DFT results

wurtzite AlAs (P63mc)
functional: PET-OMat-S (machine-learned potential)
bulk modulus: 67 GPa
observed: AlAs (F-43m): bulk modulus 74 GPa (X-ray diffraction in a diamond anvil cell)

zinc-blende InAs (F-43m)
functional: PET-MAD-S 1.6 (machine-learned potential)
bulk modulus: 55 GPa
observed: bulk modulus 60 GPa (zincblende)

TiWC (P3m1)
functional: DFT (PBE)
bulk modulus: 243 GPa

SiGe3 (P-4m2)
functional: Tersoff (force field)
bulk modulus: 81 GPa

In6As3Sb2P (P31m)
functional: r2SCAN+D3(BJ)
bulk modulus: 53 GPa

CaSn3Se4 (Pm-3m)
functional: DFT (PBE)
bulk modulus: 49 GPa

Fe2CoAg (Pmmm)
functional: DFT (PBE)
bulk modulus: 134 GPa

K2AgBi (Cmcm)
functional: PET-OMat-S (machine-learned potential)
bulk modulus: 15 GPa

Y2Sc3N5 (I4/mmm)
functional: PET-OMat-S (machine-learned potential)
bulk modulus: 170 GPa

Ag2PAs2Br (Pmn21)
functional: PET-OMat-S (machine-learned potential)
bulk modulus: 36 GPa

Li4Mg2Ag8ZnCd (P2/m)
functional: SevenNet-0 (machine-learned potential)
bulk modulus: 56 GPa

Pb5S4Se (C2/m)
functional: MACE-MPA-0 (machine-learned potential)
bulk modulus: 48 GPa